In experiments on unstrained PdGe (Pnma), the volume is 15.75 Å³/atom (diffraction). When MnP-type PdGe in Pnma (-2% biaxial strain in the (010) plane) is calculated with PET-MAD-S 1.6 (machine-learned potential), the volume is 16.0 Å³ per atom.
We ran DFT-PBE on lithium orthotitanate in Cmcm (uniaxial strain ε = -1% along [001]) and found that its energy relative to the unstrained cell is 0.417 meV/atom and its uniaxial stress, positive in tension is -1.274 GPa.
When SSeSn₃Te in P3m1 is calculated with DFT-r2SCAN, the formation energy is -0.35 eV per atom.
We ran AM05 on BiLi₂NbSe₆ in R3̄ and found that its computed band gap is 0.00 eV.
When MgO₆Sn₅ in P4mm (at 2 GPa) is calculated with PET-MAD-S 1.6+D3(BJ) (machine-learned potential), the volume is 16.4 Å³ per atom.
When unstrained CsPbF3 (Pm-3m) is measured, the volume is 21.77 Å³/atom (diffraction). We ran PET-OMAD-S (machine-learned potential) on cubic cesium lead trifluoride ((001) plane strained biaxially by -0.75%) and found that its volume is 22.1 Å³ per atom.
We ran DFT-PBEsol on A15 Mo₃Sn in Pm3̄n and found that its density of states within about 0.2 eV of the Fermi level is 0.550 states/eV per atom.
We ran DFT-PBE on HfO₆SnSr₂ in P4/m and found that its formation energy is -2.81 eV per atom.
Measurements on Al (Fm-3m) find a volume of 16.41 Å³/atom (diffraction). We ran DFT-PBEsol on dhcp aluminium (P63/mmc before relaxation) and found that its volume is 16.2 Å³ per atom.
We ran RPBE on a sheet of germanium monoselenide (+3% in-plane biaxial strain) and found that its ionization energy is 4.53 eV.
When GeO₆Si₂ in C222 ((010) plane strained biaxially by +1%) is calculated with DFT-PBE, the energy relative to the unstrained cell is 1.453 meV/atom and the mean in-plane stress, positive in tension is 1.569 GPa.
When BaCdMoO₈W in I4̄ is calculated with DFT-r2SCAN, the electron effective mass is 0.93 electron masses.
When HfWC2 in R-3m is calculated with PET-OMAD-S (machine-learned potential), the volume is 11.1 Å³ per atom.
When Cu₃MgO₄ in P4mm is calculated with DFT (LDA), the volume is 10.7 Å³ per atom.
We ran PET-OMat-S (machine-learned potential) on CrV in Pm3̄m and found that its longitudinal speed of sound in a polycrystal is 6.147 km/s, its transverse speed of sound in a polycrystal is 2.431 km/s and its elastic Debye temperature is 354.5 K.
When Pd5Ge2Si3 in C2/m (at 6 GPa) is calculated with PET-OMAD-S (machine-learned potential), the volume is 14.8 Å³ per atom.
Experiment gives CoPt (P4/mmm) an ordered moment of 1.7 μB (for Co, on a powder). We ran rSCAN on L10 CoPt in P4/mmm (spins alternating (001) planes) and found that its density of states within about 0.4 eV of the Fermi level is 0.854 states/eV per atom and its largest spin moment on one atom is 2.108 μB.
When Al₂As₆Ga₃In in Cm is calculated with DFT-PBEsol, the hole mass (harmonic mean over directions) is 0.125 m_e.
We ran BLYP on Al₄Cu₂NiPt in Pmm2 (strained +4.5% in shear between [001] and [010]) and found that its computed band gap is 0.00 eV.
We ran DFT-PBEsol on HgSe₂Te₂Zn₃ in Pmm2 ((001) plane strained biaxially by +0.5%) and found that its volume is 26.6 Å³ per atom.
We ran DFT-PBEsol on Fe₂SSe in P2₁/m (uniaxial strain ε = -3% along [100]) and found that its largest spin moment on one atom is 2.584 μB.
We ran DFT-r2SCAN on calcium-ferrite-type CaCo₂O₄ and found that its magnetic moment is 0.00 μB per atom.
We ran DFT-PBE on C₇Ta₄Ti₂W in Cm (-2.4% (001) biaxial strain, out-of-plane dimension fixed) and found that its energy relative to the unstrained cell is 30.75 meV/atom and its mean in-plane stress, positive in tension is -19.86 GPa.
We ran revTPSS on Al₂BiLaO₆ in I4̄2m and found that its formation energy is -2.79 eV per atom.
We ran SevenNet-l3i5+D3(BJ) (machine-learned potential) on calcite-type strontium carbonate (uniaxial strain ε = -3% along [11̄00]) and found that its energy relative to the unstrained cell is 2.351 meV/atom and its uniaxial stress, positive in tension is -1.665 GPa.
We ran vdW-DF-cx on TaPdGe in P4/nmm and found that its density of states within about 0.2 eV of the Fermi level is 0.646 states/eV per atom.
When CGeSn₂ in R3m ((101̄0) plane strained biaxially by -1.5%) is calculated with SevenNet-0 (machine-learned potential), the energy relative to the unstrained cell is 2.702 meV/atom and the mean in-plane stress, positive in tension is -1.385 GPa.
We ran GW (G₀W₀@PBEsol) on MoSTe in R3m (+2.4% biaxial strain in the (0001) plane, other dimensions held) and found that its computed band gap is 0.62 eV.
When FeMnPt₂ in I4̄m2 is calculated with MACE-MPA-0 (machine-learned potential), the volume is 14.4 Å³ per atom.
We ran PET-MAD-S 1.6 (machine-learned potential) on Nb₃Si₄Zr in Pm and found that its volume is 15.8 Å³ per atom.
We ran DFT-PBEsol on KScZr2O6 in Pmm2 and found that its volume is 14.2 Å³ per atom.
When Co₄Ru₅V in P4/mmm is calculated with DFT-PBEsol, the formation energy is 0.20 eV per atom.